formula & symmetry & system & measured & theory & volume per atom [A^3/atom] \\
\hline
PdNi$_2$AgSn$_2$ & Cmmm, no. 65 & +0.8% (100) biaxial strain & - & HSE12s & 17.9 \\
InBiSnS & R3m, no. 160 & - & - & PET-OMat-S (machine-learned potential) & 33.6 \\
LiHfPdGa & F-43m, no. 216 & - & - & TPSS & 15.3 \\
BaMnWO$_6$ & P312, no. 149 & -2% strain applied along the [11-20] axis & - & CHGNet 0.3.0 (machine-learned potential) & 15.0 \\
CuAl$_7$ & Cmmm, no. 65 & - & - & SG4 & 15.4 \\
In3Al2P4Sb & R3m & - & - & PET-MAD-S 1.6 (machine-learned potential) & 25.1 \\
MgHg$_2$Zn$_2$Se$_5$ & I-4m2, no. 119 & - & - & DFT (PBEsol) & 25.6 \\
ZnGaAlSeS$_2$Te & P1, no. 1 & - & - & r2SCAN meta-GGA & 24.3 \\
Ti2NiAu & P4mm & +1.2% biaxial strain in the (100) plane & - & HSEsol & 14.7 \\
thortveitite-type Zn$_2$P$_2$O$_7$ & - & - & Zn2P2O7 (C2/c): volume = 11.02 Å³/atom (350 K, diffraction) & HISS & 10.7 \\
hexagonal CdTe & - & - & CdTe (F-43m): volume = 34.01 Å³/atom (diffraction) & PET-MAD-S 1.6 (machine-learned potential) & 35.2 \\
SrCuIrGe$_2$ & I-4m2, no. 119 & - & - & r2SCAN meta-GGA & 18.9 \\
In4Al2PSb5 & P3m1 & +3% biaxial strain in the (0001) plane & - & r2SCAN meta-GGA & 33.1 \\
CsRbNa2S2 & P4mm & - & - & PET-OMAD-S+D3(BJ) (machine-learned potential) & 26.6 \\
BaScSiF & P4/nmm, no. 129 & +1.5% (100) biaxial strain & - & HSE06 hybrid DFT & 25.8 \\
CsAcF$_4$ & P4/mmm, no. 123 & +3% strain applied along the [001] axis & - & r2SCAN meta-GGA & 21.5 \\